Simulation summary

formula & symmetry & measured & theory & theoretical bandgap energy [eV] \\
\hline
Ba7Ca8GeO16 & Pmn21 & - & r²SCAN0 & 4.21 \\
CaAlBO$_4$ & I$\bar{4}$, No. 82 & - & HSE06 & 6.96 \\
sodium iridium nitride (Na$_2$IrN) & P3$_1$12, No. 151 & - & HSE06 & 0.06 \\
Na$_{20}$Ag$_4$Ge$_7$RuSe$_{28}$ & P1, No. 1 & - & HSEsol & 1.51 \\
magnesium gallium tin arsenide (Mg$_8$Ga$_{11}$Sn$_8$As$_{27}$) & I$\bar{4}$, No. 82 & - & r2SCAN & 0.18 \\
silver sulfide (Ag$_3$S) & P$\bar{3}$1m, No. 162 & - & HSE06 & 0.00 \\
TiZnCu$_{2}$S$_{4}$ & P$\bar{4}$2m & - & HSE06 & 2.11 \\
titanium arsenide (TiAs$_2$) & Pnma, No. 62 & - & r2SCAN & 0.00 \\
ZnSc$_3$GaAl$_2$O$_{10}$ & C2/c, No. 15 & - & HSE06 & 4.71 \\
TlBiTe2 & R-3m & - & HSE06 & 0.68 \\
C-type Lu$_2$O$_3$ & - & band gap = 5.79 eV (optical spectra) & DD-r²SCANH with spin-orbit coupling & 6.44 \\
intermetallic Ti$_3$Os$_2$Cd$_2$ & I4/mmm, No. 139 & - & r2SCAN & 0.00 \\
Sr$_3$As$_2$O$_6$ & R$\bar{3}$, No. 148 & - & r2SCAN & 3.90 \\
lead titanium oxide (PbTi$_3$O$_7$) & C2/c, No. 15 & - & r2SCAN & 2.81 \\
hafnium zirconium nitride (HfZrN$_2$) & I4$_1$/amd, No. 141 & - & r2SCAN & 0.00 \\
Ca$_2$PI & R$\bar{3}$m, No. 166 & - & HSE06 & 2.42 \\
MnP-type RhSb & - & - & r2SCAN & 0.00 \\
intermetallic NiPt & P3m1, No. 156 & Pt0.5Ni0.5 (alloy, disordered fcc, Fm-3m): band gap = 0 eV (a metal, no gap) & r2SCAN & 0.00 \\
ScNiP & Pnma & - & HSE06 & 0.00 \\
3R-GaSe & - & band gap = 2.0 eV & HSE06 & 1.75 \\
GaSCl & R3m, No. 160 & - & HSE06 & 3.92 \\
RbNaLiTlF$_6$ & P2$_1$, No. 4 & - & HSE06 & 5.46 \\
gold indium aluminum sulfide (Au$_{17}$InAl$_{18}$S$_{36}$) & Amm2, No. 38 & - & B3LYP & 1.72 \\
intermetallic Ti$_6$PdAu & F4$_1$32, No. 210 & - & r2SCAN & 0.00 \\
scheelite-type HfSiO$_4$ & I4$_1$/a, No. 88 & HfSiO4 (amorphous): band gap = 6.0 eV & DD-r²SCANH with spin-orbit coupling & 7.86 \\
La3InO6 & Cmc21 & - & an optimally tuned hybrid with spin-orbit coupling & 4.84 \\
Li$_4$MgGe$_2$Se$_7$ & Cc, No. 9 & - & HSE06 & 2.91 \\
bismuth telluride (Bi$_2$Te$_3$) & P6$_3$mc, No. 186 & Bi2Te3 (rhombohedral tetradymite, R-3m): band gap = 0.15 eV (spectroscopy) & HSE06 & 0.98 \\
LiPb$_4$GdTh$_6$Cl$_{36}$ & P$\bar{3}$, No. 147 & - & HSE06 & 4.95 \\
KAg$_3$Ru$_2$(SO$_4$)$_6$ & P$\bar{1}$, No. 2 & - & HSE06 & 1.66 \\
InAlTeO$_6$ & P$\bar{3}$1c, No. 163 & - & DD-r²SCANH with spin-orbit coupling & 5.38 \\
thallium indium oxide (Tl$_3$InO$_6$) & R$\bar{3}$, No. 148 & - & HSE06 & 0.86 \\